Calculated properties

Ruddlesden-Popper distrontium titanate (I4/mmm, no. 139) | LDA | volume 13 Å³/atom; vs expt.: volume = 13.58 Å³/atom (diffraction)
CrFeZnAl (P4mm) | PBE+rVV10L | volume 13 Å³/atom
GeSiTi₂ (P6̄m2, no. 187), -2.4% isotropic strain within the (0001) plane | PBEsol | volume 17 Å³/atom
yttrium monoaluminate (Imma, no. 74) | PBEsol+D3(BJ)-ATM | volume 10 Å³/atom; vs expt.: YAlO3 (P63/mmc): volume = 12.34 Å³/atom (diffraction)